1. TiVO₄ (titanium vanadium oxide) (space group I4₁md): r2SCAN+U (remark: the magnetic order is undecided) magnetic moment 0.2 μ_B/atom
2. larnite (calcium orthosilicate): r²SCAN proportion of the positive part of the thermal expansion coefficient α at room temperature cancelled by phonons with Grüneisen parameter γ < 0, from the r2SCAN functional 0.00 %, r2SCAN full-QHA average linear CTE at room temperature 13.0 10⁻⁶/K, thermal expansion mismatch (r2SCAN mean α_L over 300–1000 K vs. 5 × 10⁻⁶/K) 8.59 10⁻⁶/K [lab value: linear thermal expansion coefficient = 14.1 10⁻⁶/K (295 to 923 K, high-temperature powder X-ray diffraction at ambient pressure)]
3. SiP2O7 (space group P63/m): HSE theoretical band gap E_g 8.3 eV
4. Ca₂NiWO₆ (calcium nickel tungsten oxide) (space group P2₁/c): r2SCAN+U formation energy -2.6 eV per atom
5. MgFeSn₂O₆ (magnesium iron tin oxide) (space group P1): harmonic phonons in HSE06 (with PBEsol+U's Born charges) one-dimensional root-mean-square displacement of magnesium at 298 K (HSE06) 0.077 Å, mean vibration frequency ⟨ω⟩ of magnesium atoms at the HSE06 level 299 cm-1
6. RbCa(CO3)F (space group P-62m): r²SCAN magnetic moment 0.0 μ_B/atom
7. Sr(SH)I(013) slab (space group Pnma): r2SCAN+rVV10 surface energy per unit area 0.3 J/m²
8. Sr₂Cu₃Ga₅ intermetallic (space group Ibam): r²SCAN shear modulus G 35 GPa, Young's modulus 90 GPa
9. DyFeO3 (space group Pm-3m): Meep, on r2SCAN+U with the gap of HSE06 extinction ratio of the wire-grid polariser at a wavelength of 248 nm 4.0 dB, wire grid polarizer transmission (248 nm) 82 %
10. dicalcium lead tetraoxide (Ca₂PbO₄) (space group Pbam): Meep, on r2SCAN+rVV10 with the gap of HSE06 flat-lens zone efficiency at λ = 532 nm 33.4 %
11. Mg₂CdBi₂ intermetallic (space group P3m1): r2SCAN+rVV10 ρ 6.92 g cm⁻³, energy above the lowest-energy combination of other phases 18 meV per atom, cohesive energy 2.20 eV per atom, DOS at the Fermi level 0.10 per eV per atom
12. Ag2CdSiSeS3 (space group Pmn21), element: S: the Bethe-Salpeter equation for an X-ray absorption spectrum (on r2SCAN's bands) (remark: at one of S's 2 sites) X-ray absorption cross section at the first maximum of the sulfur K edge from the Bethe–Salpeter equation 0.28 Mb
13. half-Heusler LiBeAs(110) slab: r²SCAN surface energy per unit area 0.5 J/m²
14. ScMoSi (scandium molybdenum silicide) (space group Pnma): r²SCAN minimum eigenvalue of the electron-phonon resistivity tensor ρ_e-ph at room temperature 21.62 micro-ohm cm
15. Ba₅Bi₂O₂ (barium bismuth oxide) (space group C2/m), element: O: BSE on r2SCAN BSE depth of the lowest-energy O K-edge XAS peak below the CBM -1.7 eV, O K-edge linear dichroism 0.88 Mb
16. AgGa(SeO4)2 (space group C2/m), (112) surface: r²SCAN surface energy per unit area 0.4 J/m²